Calculated properties

Compound; Symmetry; Case; experiment; Functional; Remark; Result
In₅PSb₄; R3m, rhombohedral; -1.5% uniaxial strain along [0001]; -; DFT (PBE); -; mean transverse strain ε_trans 0.353 %
Pb2SeTe; P4/mmm; -; -; DFT (r2SCAN); -; E_f -0.56 eV/atom
perovskite potassium magnesium trifluoride; Pm3̄m, cubic; -; shear modulus 48.8 GPa, C11 138.5 GPa (298 K, ultrasonic pulse superposition), C12 44.1 GPa (298 K, ultrasonic pulse superposition), C44 49.83 GPa, Poisson's ratio 0.234 (perovskite, single crystal, 298 K, Hill average of single-crystal constants, ultrasonic pulse); PET-OMat-S (machine-learned potential); -; "GH 42.79 GPa; Hill-averaged Young's modulus 105.8 GPa; elastic constant C11 122.3 GPa; elastic constant C12 39.29 GPa; elastic constant C44 43.67 GPa; Voigt-Reuss-Hill Poisson ratio ν_VRH 0.237"
Sn₂CGe; Pmm2, orthorhombic; -; -; DFT (PBE); -; "electronic DOS in a window of about ±0.2 eV centered on the Fermi energy 0.452 states/eV per atom; mean Fermi speed 6.082 10⁵ m/s"
rock-salt calcium sulphide; -; -; -; optB88-vdW; -; electron effective mass 0.43 m0
Cd2MnS2Se; P3m1; -; -; DFT (LDA); "not the ground state; doubtful: it includes the strain energy of another functional's geometry"; E_f -0.44 eV/atom
gamma-CuBr; F-43m; -; formation enthalpy -105 kJ/mol (single crystal, 298.15 K); SevenNet-0 (machine-learned potential); -; E_f -0.33 eV/atom
Ge2Si4C; Cm; -; -; DFT (LDA); -; "d_min(Ge–first shell) 1.981 Å; longest center-to-vertex distance in the Ge coordination polyhedron 2.412 Å"
Ni6GaAl; P4/mmm; at 1.5 GPa; -; DFT (PBEsol); -; "lattice constant a 3.515 Å; lattice constant c 7.034 Å; density ρ 8.578 g/cm3; mean NN distance 2.484 Å"
MoIrSi; F4̄3m, cubic; on the lattice of MoCoSi; -; PET-OMat-S (machine-learned potential); -; lowest zone-centre optic mode frequency (negative when imaginary) 313.8 cm-1
Bi₃SbTe₆; -; isolated sheet; -; HSE06+D3(BJ); -; computed bandgap 1.30 eV
MgZn₂O₃; P3̄m1, trigonal; at 6 GPa; MgZn2O3 (alloy, P63mc): band gap 3.99 eV (film, optical transmission); HSEsol; -; computed bandgap 3.61 eV
CuLi₂Sn; Fm3̄m, cubic; -; -; LAK; doubtful: it includes the strain energy of another functional's geometry; E_f -0.14 eV/atom
B2 MgY; -; started as CsCl type; volume 27.37 Å³/atom (diffraction); revPBE; -; volume per atom 28.1 Å3/atom
rock-salt rubidium hydride; -; -2% biaxial strain in the (001) plane; unstrained RbH (Fm-3m): optical gap 4.91 eV (at an unstated temperature, by optical transmission); hybrid DFT (HSE06); -; computed minimum direct band gap 3.899 eV
strontium magnesium tetrafluoride; P4/nmm, tetragonal; -; SrMgF4 (Cmcm): density 3.9 g/cm³ (X-ray density, X-ray powder diffraction); DFT (PBEsol); -; "density ρ 4.030 g/cm3; mean NN distance 2.299 Å; lattice constant a 3.750 Å; lattice constant c 11.01 Å; ⟨d⟩ from the Mg site to its 8 NNs 2.237 Å"
MnNiP; P-62m; +3% biaxial strain in the (0001) plane; -; DFT (PBEsol); -; "electronic DOS in a window of about ±0.2 eV centered on the Fermi energy 0.684 states/eV per atom; near-EF spin polarization -71.25 %; largest local spin magnetic moment μ_spin 2.214 μ_B"
InS; P-6m2; +3% biaxial strain in the (0001) plane; -; DFT (LDA); -; "energy relative to the unstrained structure 13.04 meV atom⁻¹; avg. in-plane stress (+ = tension) 2.649 GPa"
Mn₃Ge; Pm3̄m, cubic; -; ordered moment 0.87 μB (powder, for Mn, saturation magnetisation per Mn); PW91; doubtful; largest local spin magnetic moment μ_spin 1.706 μ_B
MnSnNBi; P3m1, trigonal; -; -; DFT (PBEsol); not the ground state; "density ρ 7.764 g/cm3; mean NN distance 2.216 Å; lattice constant a 3.347 Å; lattice constant c 8.741 Å; ⟨d⟩ from the Bi site to its 3 NNs 2.922 Å"
Li₃TaNb₂O₉; Cm, monoclinic; -; -; DFT (LDA); -; E_f -2.92 eV/atom
VSSe; P6̄m2, hexagonal; -; -; DFT (LDA); -; "electronic DOS in a window of about ±0.2 eV centered on the Fermi energy 0.858 states/eV per atom; near-EF spin polarization -10.43 %; largest local spin magnetic moment μ_spin 0.492 μ_B"
alpha-trizinc divanadate; -; +0.8% biaxial strain in the (100) plane; -; DFT (r2SCAN); doubtful; electron effective mass 3.21 m0
LiNbP₂; R3̄m, rhombohedral; -; -; PET-MAD-S 1.6 (machine-learned potential); -; lowest zone-centre optic mode frequency (negative when imaginary) 145.1 cm-1